DFT results

PBE+D3(BJ) gives the (100) facet of AuSn₂Sb₂ in Aea2 (film 13.1 angstroms in thickness) a calculated band gap of 0.00 eV.
Experiment gives bulk GeO2 (amorphous) an optical gap of 5.63 eV. PBE predicts that the (001) facet of cristobalite-type GeO₂ in P4₁2₁2 (film 9.1 angstroms in thickness) has a calculated band gap of 2.08 eV.
Measurements on bulk SnSe (B29, Pnma) find a band gap of 0.88 eV. PBEsol predicts that the (001) surface of rock-salt SnSe in Fm-3m (12.0 Å film) has a calculated band gap of 0.61 eV.
Measurements on HfO2 (phase not stated) find a band gap of 6.0 eV (gate dielectric). LDA predicts that the (100) facet of HfO₂ in P4₂/nmc (film 5.3 angstroms in thickness) has a calculated band gap of 2.51 eV.
Experimentally, GaS (beta-GaS, hexagonal layered, P63/mmc) has a band gap of 2.44 eV (few layers, 10.3 nm, spectroscopic imaging ellipsometry). optB88-vdW gives a sheet of beta-GaS in P63/mmc (1 layer) a calculated band gap of 2.66 eV.
As measured, BN (P-6m2) has an optical gap of 5.83 eV (film, 1 layer, UV-vis absorption). HSE06 gives a sheet of BN in P-6m2 (4 layers) a calculated band gap of 5.64 eV.
vdW-DF2 gives a (0001)-oriented film of NbSi₂ (≈13 Å thick, Nb → Hf substitution at the outermost Nb sites) a calculated band gap of 0.00 eV.
r²SCAN gives the (100) facet of In₂AlP₂As in Imm2 (film 4.2 angstroms in thickness) a calculated band gap of 2.20 eV.
HSE06+D3(BJ) predicts that SrCaH₄ in Pmc2₁ has a calculated band gap of 4.08 eV.
PBE gives the (001) surface of In2Ga in I4/mmm (18.9 Å film) a calculated band gap of 0.00 eV.
PBE0@PBE predicts that the (112̄0) facet of Al₂PSb in R3m (film 16.6 angstroms in thickness) has a calculated band gap of 1.70 eV.
PBEsol gives the (112̄0) facet of ZrTaC₂ in R3̄m (film 8.0 angstroms in thickness) a calculated band gap of 0.00 eV.
PBEsol0 gives tetragonal BaPbO3 in I4/mcm (remark: doubtful) a calculated band gap of 1.18 eV.
r²SCAN gives Ti₂Co₃Al₃ in R3m a calculated band gap of 0.00 eV.
In the lab, SrBiS2F (P4/nmm) shows an optical gap of 1.07 eV (at an unstated temperature, by optical absorption, on a powder). r2SCAN+rVV10 gives a sheet of SrBiS2F in P4/nmm (1 layer) a calculated band gap of 1.11 eV.
r2SCAN0 gives ilmenite NiTiO₃ a calculated band gap of 5.33 eV.